Computed values

crystal	space group	method	remark	result	measured
hexagonal cesium arsenide Cs3As	P63cm	r²SCAN+D3	-	formation enthalpy -0.44 eV per atom	-
orthorhombic GaNdO3	-	revPBE	the highest of several in any direction	long-wavelength LO phonon frequency ω_LO 583 cm^-1	-
rhombohedral niobium bromide Nb3Br8	R-3m	rVV10	-	formation enthalpy -0.93 eV per atom	-
cubic K	Im-3m	optB86b-vdW	-	v_L 2.46 km s⁻¹; transverse sound velocity 1.20 km s⁻¹; Debye temperature 91.3 K	longitudinal speed of sound = 2.597 km/s, transverse speed of sound = 1230 m/s (bcc), Debye temperature = 100 K (bcc, 298 K)
cadmium telluride CdTe	-	PBEsol	-	lattice constant a 6.491 Å	a = 6.481 Å (cubic)
orthorhombic MnTbO3	-	revPBE	-	volume per atom 11.9 Å^3/atom	volume = 11.49 Å³/atom (diffraction)
Cr5B3	I4/mcm	revPBE+D3	-	volume per atom 8.8 Å^3/atom	volume = 9.91 Å³/atom (diffraction)
orthorhombic cesium mercury sulfide Cs2Hg3S4	Ibam	BEEF-vdW	-	lattice constant a 6.493 Å; cell parameter along the b axis 12.131 Å; c-axis lattice parameter 14.842 Å	a = 6.278, b = 11.601, c = 14.431 Å (293 K, diffraction, on the paper's own axes)
tetragonal cerium ruthenium silicide CeRu2Si2	I4/mmm	revPBE	-	lattice constant a 4.215 Å; c-axis lattice parameter 9.756 Å	a = 4.19, c = 9.78 Å
KBaB5O9	P21/c	optB88-vdW	-	lattice constant a 6.710 Å; cell parameter along the b axis 14.485 Å; c-axis lattice parameter 8.393 Å; β 104.80 °	-
dimorphite (As4S3)	Pnma	r²SCAN+D4	-	lattice constant a 9.191 Å; cell parameter along the b axis 7.998 Å; c-axis lattice parameter 10.249 Å	a = 11.21, b = 9.9, c = 6.58 Å (diffraction, on the paper's own axes)
orthorhombic perovskite NbAgO3	Pbcm	HSEsol	-	formation enthalpy -1.99 eV per atom	-
pyrochlore Ta2Sn2O7	-	PBE0	-	computed minimum direct band gap 3.20 eV	-
tetragonal intermetallic Rh2VSn	I4/mmm	RPBE	in its own antiferromagnetic order	magnetic moment per atom 0.00 μB/atom	-
Cu3Au-type Pt3Cr	-	r²SCAN0	-	volume per atom 14.8 Å^3/atom	volume = 14.52 Å³/atom (diffraction)
tetragonal Li2B4O7	I41cd	r²SCAN	-	atomisation energy per atom 6.23 eV per atom	-